DFT results

Ge2ZrTiO6 (space group P4/mmm), at 4 GPa
functional: DFT (PBE)
lattice parameter a: 3.995 Å
c-axis length: 7.906 Å
theoretical density: 5.006 g/cm^3
average distance from each atom to its closest neighbor: 2.101 Å
shortest Ge–X distance (X in the first shell): 2.698 Å
longest Ge bond length in the first coordination shell: 2.927 Å

1T-TiSe2 (space group P-3m1), at 1.5 GPa
functional: r2SCAN+D3(BJ)
lattice parameter a: 3.513 Å
c-axis length: 5.875 Å
theoretical density: 5.443 g/cm^3
average distance from each atom to its closest neighbor: 2.536 Å
shortest Ti–X distance (X in the first shell): 2.536 Å
longest Ti bond length in the first coordination shell: 2.536 Å
measured: TiSe2 (CdI2 type, P-3m1) at ambient pressure: a = 3.548, c = 5.998 Å; TiSe2 (hexagonal, P-3m1) at ambient pressure: density 5.26 g/cm³

Mg₃Mn₃CrO₈ (space group C2/m, #12)
functional: PBE+U
lattice parameter a: 10.46 Å
lattice parameter b: 6.131 Å
c-axis length: 6.196 Å
conventional unit cell angle β: 126.0 degrees

In₂Ga₃Sb₅ (space group Imm2, #44), -1.2% uniaxial strain along [100]
functional: r2SCAN meta-GGA
lattice parameter a: 4.403 Å
lattice parameter b: 22.34 Å
c-axis length: 6.322 Å
theoretical density: 5.595 g/cm^3
average distance from each atom to its closest neighbor: 2.686 Å
shortest Ga–X distance (X in the first shell): 2.654 Å

hexagonal NbSi₂
functional: DFT (PBEsol)
lattice parameter a: 4.771 Å
c-axis length: 6.572 Å
theoretical density: 5.731 g/cm^3
average distance from each atom to its closest neighbor: 2.573 Å
minimum Nb–neighbor distance d_min: 2.604 Å
measured: a = 4.791, c = 6.588 Å (CrSi2 type), density 5.7 g/cm³ (hexagonal, 298 K)

Pb₂ZnSeTe₂ (space group P3m1, #156), at 6 GPa
functional: r2SCAN meta-GGA
lattice parameter a: 4.181 Å
c-axis length: 10.47 Å
theoretical density: 8.528 g/cm^3
average distance from each atom to its closest neighbor: 2.912 Å
shortest Pb–X distance (X in the first shell): 2.964 Å
longest Pb bond length in the first coordination shell: 3.172 Å

MnNb2O6 (space group P42/mnm), -0.8% uniaxial strain along [110]
functional: DFT (PBEsol)
lattice parameter a: 4.714 Å
c-axis length: 9.245 Å
theoretical density: 5.444 g/cm^3
average distance from each atom to its closest neighbor: 1.991 Å
shortest O–X distance (X in the first shell): 1.974 Å
longest O bond length in the first coordination shell: 2.126 Å
measured: unstrained MnNb2O6 (columbite, Pbcn): density 5.26 g/cm³ (pycnometry)

Mn₅Ni₃Al₅ (space group R3m, #160)
functional: DFT (PBE)
lattice parameter a: 12.44 Å
c-axis length: 7.573 Å

CoNi₃Si₈ (space group Cmmm, #65), +3% uniaxial strain along [010]
functional: DFT (PBEsol)
lattice parameter a: 7.504 Å
lattice parameter b: 10.99 Å
c-axis length: 3.750 Å
theoretical density: 4.938 g/cm^3
average distance from each atom to its closest neighbor: 2.307 Å
shortest Co–X distance (X in the first shell): 2.294 Å

GaAl₃N₄ (space group P-43m, #215)
functional: DFT (PBEsol)
lattice parameter a: 4.407 Å
theoretical density: 4.011 g/cm^3
average distance from each atom to its closest neighbor: 1.902 Å
shortest N–X distance (X in the first shell): 1.895 Å
longest N bond length in the first coordination shell: 1.948 Å

Na₂CaOF₂ (space group P4/mmm, #123), +1% biaxial strain in the (001) plane
functional: DFT (PBEsol)
lattice parameter a: 4.693 Å
c-axis length: 4.540 Å
theoretical density: 2.326 g/cm^3
average distance from each atom to its closest neighbor: 2.270 Å
shortest O–X distance (X in the first shell): 2.270 Å
longest O bond length in the first coordination shell: 2.347 Å

BN (space group P-6m2, #187)
functional: rev-vdW-DF2
lattice parameter a: 2.511 Å
c-axis length: 6.478 Å
theoretical density: 2.331 g/cm^3
average distance from each atom to its closest neighbor: 1.449 Å
measured: a = 2.504, c = 6.674 Å (α-BN, graphite type); BN (phase not stated): density 2.25 g/cm³ (300 K)

AgLiSb₂F₁₂ (space group R-3m, #166), at 2.5 GPa
functional: DFT (PBEsol)
lattice parameter a: 5.510 Å
c-axis length: 29.57 Å
theoretical density: 3.757 g/cm^3
average distance from each atom to its closest neighbor: 1.931 Å
shortest F–X distance (X in the first shell): 1.899 Å
longest F bond length in the first coordination shell: 1.964 Å

IrAgCuAl₉ (space group P4mm, #99), +2.25% biaxial strain in the (001) plane
functional: DFT (PBEsol)
lattice parameter a: 4.020 Å
c-axis length: 11.54 Å
theoretical density: 5.403 g/cm^3
average distance from each atom to its closest neighbor: 2.747 Å
shortest Ag–X distance (X in the first shell): 2.842 Å
longest Ag bond length in the first coordination shell: 2.899 Å

In₅AlP₆ (space group Cm, #8), +3% uniaxial strain along [001]
functional: r2SCAN meta-GGA
lattice parameter a: 13.63 Å
lattice parameter b: 4.079 Å
c-axis length: 12.02 Å
theoretical density: 4.357 g/cm^3
average distance from each atom to its closest neighbor: 2.497 Å
shortest Al–X distance (X in the first shell): 2.383 Å

HfNbAlC (space group P-3m1, #164), P-3m1 order with 0% unlike pairs
functional: DFT (PBE)
lattice parameter a: 3.197 Å
c-axis length: 14.15 Å
theoretical density: 8.229 g/cm^3
average distance from each atom to its closest neighbor: 2.391 Å

WMoN2 (space group P-3m1)
functional: DFT (PBE)
lattice parameter a: 2.854 Å
c-axis length: 5.749 Å
theoretical density: 12.60 g/cm^3
average distance from each atom to its closest neighbor: 2.183 Å
shortest Mo–X distance (X in the first shell): 2.193 Å
longest Mo bond length in the first coordination shell: 2.193 Å

MgPbO2 (space group Amm2)
functional: DFT (PBEsol)
lattice parameter a: 3.074 Å
lattice parameter b: 3.063 Å
c-axis length: 12.02 Å
theoretical density: 7.735 g/cm^3
average distance from each atom to its closest neighbor: 2.149 Å
shortest O–X distance (X in the first shell): 2.011 Å

SmNiSi3 (space group Cmmm)
functional: DFT (PBE)
lattice parameter a: 3.969 Å
lattice parameter b: 21.20 Å
c-axis length: 4.017 Å
measured: a = 3.965, b = 21.144, c = 4.007 Å (single crystal, single-crystal X-ray diffraction, on the paper's own axes)

ZrWAlC (space group P-6m2), at 8 GPa
functional: DFT (PBEsol)
lattice parameter a: 3.088 Å
c-axis length: 13.72 Å
theoretical density: 9.211 g/cm^3
average distance from each atom to its closest neighbor: 2.320 Å
Zr-site bond length averaged over the 3 nearest neighbours: 2.223 Å

SnMoS₄ (space group P-6m2, #187), +1.5% uniaxial strain along [0001]
functional: PBE+D3(BJ)
lattice parameter a: 3.365 Å
c-axis length: 12.06 Å
theoretical density: 4.814 g/cm^3
average distance from each atom to its closest neighbor: 2.501 Å
shortest Mo–X distance (X in the first shell): 2.456 Å
longest Mo bond length in the first coordination shell: 2.456 Å

SrMg₃ (space group P6₃/mmc, #194), +2.25% biaxial strain in the (0001) plane
functional: r2SCAN meta-GGA
lattice parameter a: 7.413 Å
c-axis length: 5.227 Å
theoretical density: 2.143 g/cm^3
average distance from each atom to its closest neighbor: 3.290 Å
shortest Mg–X distance (X in the first shell): 3.196 Å
longest Mg bond length in the first coordination shell: 4.217 Å

K₂Mg₂SbBi (space group P4mm, #99)
functional: DFT (PBE)
lattice parameter a: 4.890 Å
c-axis length: 8.414 Å
theoretical density: 3.777 g/cm^3
average distance from each atom to its closest neighbor: 3.204 Å

MnCo₇ (space group Cmm2, #35), +3% uniaxial strain along [100]
functional: DFT (PBE)
lattice parameter a: 5.116 Å
lattice parameter b: 8.150 Å
c-axis length: 4.268 Å
theoretical density: 8.724 g/cm^3
average distance from each atom to its closest neighbor: 2.467 Å
shortest Mn–X distance (X in the first shell): 2.480 Å

BaLaGaO₄ (space group I4mm, #107), +3% uniaxial strain along [001]
functional: DFT (PBE)
lattice parameter a: 3.942 Å
c-axis length: 13.38 Å
theoretical density: 6.545 g/cm^3
shortest O–X distance (X in the first shell): 1.968 Å
⟨ε_⊥⟩: -0.736 %

AuPd₃In₄ (space group P3m1, #156)
functional: DFT (PBEsol)
lattice parameter a: 3.182 Å
c-axis length: 17.21 Å
theoretical density: 10.73 g/cm^3
average distance from each atom to its closest neighbor: 2.741 Å

HfZrSn₂S₈, nanosheet
functional: r2SCAN meta-GGA
lattice parameter a: 3.661 Å
lattice parameter b: 12.76 Å
average distance from each atom to its closest neighbor: 2.541 Å
thickness t measured between outermost atomic centres: 3.048 Å

LiYPCl (space group R3m)
functional: PBE+D3(BJ)
lattice parameter a: 3.945 Å
c-axis length: 18.89 Å
theoretical density: 3.174 g/cm^3
average distance from each atom to its closest neighbor: 2.643 Å
shortest Li–X distance (X in the first shell): 2.516 Å
longest Li bond length in the first coordination shell: 2.516 Å

α-Si₃N₄, +1% biaxial strain in the (0001) plane
functional: DFT (PBE)
lattice parameter a: 7.889 Å
c-axis length: 5.631 Å
theoretical density: 3.070 g/cm^3
average distance from each atom to its closest neighbor: 1.746 Å
shortest N–X distance (X in the first shell): 1.739 Å
longest N bond length in the first coordination shell: 1.766 Å
measured: unstrained Si3N4 (α, P31c): a = 7.818, c = 5.591 Å (single crystal, X-ray diffraction), density 3.19 g/cm³ (powder, X-ray density, X-ray diffraction)

Ti₃TaNb₄Ru₈ (space group P4mm, #99), at 4 GPa
functional: r2SCAN meta-GGA
lattice parameter a: 3.044 Å
c-axis length: 25.97 Å
theoretical density: 10.38 g/cm^3
average distance from each atom to its closest neighbor: 2.663 Å
shortest Ru–X distance (X in the first shell): 2.600 Å
longest Ru bond length in the first coordination shell: 3.364 Å

YScGaN₃ (space group Imm2, #44), +1.5% biaxial strain in the (001) plane
functional: DFT (PBEsol)
lattice parameter a: 3.244 Å
lattice parameter b: 4.733 Å
c-axis length: 9.419 Å
theoretical density: 5.641 g/cm^3
average distance from each atom to its closest neighbor: 2.206 Å
shortest Y–X distance (X in the first shell): 2.310 Å

Ir₃CdN (space group Pm-3m, #221)
functional: DFT (PBE)
lattice parameter a: 4.143 Å
theoretical density: 16.42 g/cm^3
average distance from each atom to its closest neighbor: 2.243 Å